How well do first-principles methods describe La3GaI3 (I4132)?

Volume
- calculated, r²SCAN+rVV10: 36.67 Å³/atom
- measured: 36.29 Å³/atom (293 K, diffraction)